First-principles data

Formula; Symmetry; Case; Theory; Remark; Result; measured
YOBr; R-3m; -; MACE-MPA-0+D3(BJ) (machine-learned potential); -; atomic volume 20.7 Å³ per atom; -
trigonal SrAg₂Se₂; #164; -; vdW-DF2; -; ΔEf -0.94 eV per atom; -
KBiHf2O6; P4mm; -; DD-r²SCANH; -; theoretical electronic band gap 5.34 eV; -
rhombohedral ordered In₀.₄Al₀.₆N; #160; (0001) biaxial strain, ε = -1%; DFT (PBEsol); -; "energy difference ΔE with respect to the unstrained lattice 2.800 meV/atom; half-trace of the in-plane stress tensor (compression negative) -3.675 GPa"; -
orthorhombic Ca₂Mg₂AsSe₂Cl; #44; -; HSE03; -; theoretical electronic band gap 2.14 eV; -
monoclinic CdScGaSe₂Te₂; #5; -; DFT (PBEsol); doubtful; directionally averaged hole effective mass (harmonic mean) 1.282 m0; -
hexagonal PbHgSSe; #186; under 1 GPa; r²SCAN+rVV10; -; atomic volume 27.6 Å³ per atom; -
SrCaCdS3; C2/c; -; M08-HX; -; theoretical electronic band gap 5.60 eV; -
CaHfPt2Al; I-4m2; -; DFT-LDA; -; theoretical electronic band gap 0.00 eV; -
YAlO3; P63cm; -; DFT (PBEsol); -; bulk modulus B0 177 GPa; YAlO3 (Pnma): bulk modulus 192 GPa (isothermal equation of state from diffraction to 8.8 GPa)
FrLaO2; P63/mmc; -; HSE03+SOC; -; theoretical electronic band gap 3.80 eV; -
rhombohedral MoV₂C₂; #166; -; r2SCAN meta-GGA; -; bulk resistivity × MFP, c direction 6.466 10⁻¹⁶ Ω m²; -
rhombohedral Ba₂CdTeO₆; #148; -; TASK; -; effective mass of electrons 0.30 m0; -
trigonal Ca₃Se₂Te; #164; under 2 GPa; PET-OMAD-S (machine-learned potential); -; "lowest q = 0 optical phonon frequency ν_opt (minus sign if imaginary) 89.37 cm^-1; κl,avg (300 K) 7.948 W/mK; lattice thermal conductivity perpendicular to the c axis at room temperature 7.975 W/mK; c-axis lattice thermal conductivity at room temperature 7.892 W/mK; isotopically pure lattice thermal conductivity κ_pure at room temperature, averaged over x, y and z 8.317 W/mK"; -
orthorhombic Cu₅Ga; #65; -; PBEsol+D3(BJ); -; electronic density of states near the Fermi level (within about 0.2 eV) 0.319 states/eV per atom; -
tetragonal NbSiBi; #129; -; r2SCAN meta-GGA; -; ΔEf -0.22 eV per atom; -
orthorhombic Ba₂Pd₃P; #25; -; r2SCAN meta-GGA; -; "a-axis length 4.319 angstrom; unit cell dimension b 4.624 angstrom; lattice parameter c 7.607 angstrom; ρ 6.830 g/cm³; mean nearest-neighbour distance 2.732 angstrom"; -
rhombohedral La₂BCl; #166; -; HSE06 hybrid DFT; -; atomic volume 26.1 Å³ per atom; -
orthorhombic Cu₃Ni₃Sn₂; #69; (100) biaxial strain, ε = +1.5%; HSE06 hybrid DFT; doubtful; energy difference ΔE with respect to the unstrained lattice 0.120 meV/atom; -
rhombohedral BaCaPtGa; #160; -; WC; doubtful: it includes the strain energy of another functional's geometry; ΔEf -0.66 eV per atom; -
orthorhombic La₄Se₃SF₄; #42; -; r²SCAN+D3(BJ); doubtful: it includes the strain energy of another functional's geometry; ΔEf -3.38 eV per atom; -
In3O2; R-3m; -; r2SCAN meta-GGA; -; lowest q = 0 optical phonon frequency ν_opt (minus sign if imaginary) -59.58 cm^-1; -
BeZn4S4Se; R3m; -; r²SCAN+D4; -; ΔEf -1.00 eV per atom; -
rhombohedral Al₆GaP₄As₃; #160; -; AK13; -; effective mass of electrons 0.46 m0; -
rhombohedral ZnIrF₆; #148; -; r²SCAN+rVV10; -; maximum atom-resolved spin moment 0.600 Bohr magnetons; -
cubic Li₃Ga; #225; -; r2SCAN meta-GGA; -; "electronic density of states near the Fermi level (within about 0.2 eV) 0.375 states/eV per atom; mean Fermi speed 8.585 10⁵ m/s"; -
trigonal Cs₂LiInCl₆; #164; +0.75% strain applied along the [1-100] axis; r²SCAN+D3(BJ)-ATM; -; atomic volume 28.4 Å³ per atom; unstrained Cs2LiInCl6 (R-3m): volume 28.02 Å³/atom (diffraction)
tetragonal NaCuHgSnSe₄; #82; -; SOGGA; -; ΔEf -0.36 eV per atom; -
Ga3AlBP5; R3m; -1.5% uniaxial strain along [11-20]; DFT (PBEsol); -; atomic volume 18.3 Å³ per atom; -
TaAuNi2; I4/mmm; -; r2SCAN meta-GGA; -; atomic volume 13.7 Å³ per atom; -
monoclinic NaLiCoSnO₄; #10; -; HISS; -; theoretical electronic band gap 4.02 eV; -
rhombohedral ordered Cd₀.₂Zn₀.₈O; #160; (0001) biaxial strain, ε = +3%; DFT (PBEsol); without LO-TO splitting; highest Γ-point phonon frequency 540 cm^-1; -